Computed values

Lu2PbI2 (R-3m) (-2.25% biaxial strain in the (0001) plane) was studied in r2SCAN+D3(BJ), where its (0001) out-of-plane strain equals 1.553 %.
Within rev-vdW-DF2, Cd$_{2}$GeSn$_{3}$Se$_{6}$ (#12) is found to have a mean density of states in a window of roughly ±0.4 eV centred on E$_{F}$ of 0.166 states/eV per atom and a maximum zone-centre phonon frequency ω$_{max}$ of the modelled cell of 146.4 1/cm.
CuCo$_{2}$Mg$_{3}$ (#65) was studied in PET-OMat-S (machine-learned potential), where its softest optical mode frequency at q = 0 (negative if unstable) equals 69.70 1/cm.
Experimentally, PtMn (P4/mmm) has a volume of 14.66 Å³/atom (diffraction). Within r2SCAN, PtMn (P4/mmm) is found to have a volume per atom of 14.8 Å³ per atom.
When ZnS (F-43m) at ambient pressure is measured, the static permittivity is 8.9 (300 K, oscillator fit to infrared reflectivity). Within PBEsol, ZnS (#186) (at p = 10 GPa) is found to have a static k value of 8.1.
YTlTe$_{2}$ (#160) (at the lattice parameters of TlBiTe$_{2}$) was studied in r2SCAN, where its computed energy band gap equals 1.01 eV.
Within r2SCAN+rVV10, InAsO4 (I41/a) (remark: doubtful) is found to have a directional harmonic mean hole mass ⟨1/m$_{h}$*⟩⁻¹ of 2.816 m₀.
Ge$_{3}$Bi$_{2}$S$_{6}$ (#160) was studied in rVV10, where its formation energy per atom equals -0.39 eV per atom.
Within WC, V$_{4}$MoZr (#216) is found to have a mean density of states in a window of roughly ±0.2 eV centred on E$_{F}$ of 1.455 states/eV per atom.
Within r2SCAN-L, ZrGaAl2 (I4/mmm) is found to have a mean density of states in a window of roughly ±0.2 eV centred on E$_{F}$ of 0.311 states/eV per atom and a mean Fermi speed of 6.683 10⁵ m/s.
AuNa$_{2}$H$_{5}$ (#107) was studied in PBEsol, where its static k value equals 8.4.
Within AM05, ZrGe$_{2}$ (#70) (at the lattice parameters of TaGe$_{2}$) is found to have a mean density of states in a window of roughly ±0.2 eV centred on E$_{F}$ of 0.302 states/eV per atom.
Zn$_{2}$PbCs$_{2}$Te$_{4}$ (#12) was studied in PBEsol, where its mass density equals 5.828 g cm⁻³, its ⟨d$_{NN}$⟩ equals 2.948 Å, its lattice parameter along the a axis equals 17.00 Å, its unit-cell parameter b equals 4.486 Å, its unit-cell edge length c equals 8.830 Å and its β (conventional cell) equals 109.5 deg.
ZnAl$_{2}$GeO$_{6}$ (#146) was studied in optB86b-vdW, where its formation energy per atom equals -2.51 eV per atom.
Within HSE06, Li$_{2}$KF$_{3}$ (#71) ((010) biaxial strain, ε$_{∥}$ = +1.6%, ε$_{⊥}$ = 0) is found to have a ⟨d$_{NN}$⟩ of 2.065 Å, a minimum first-shell coordination distance d$_{min}$ of K of 2.687 Å and a longest K–neighbour distance in the first coordination sphere of 3.529 Å.
ScBiSbInO$_{6}$ (#146) (at p = 2 GPa) was studied in r2SCAN, where its volume per atom equals 14.3 Å³ per atom.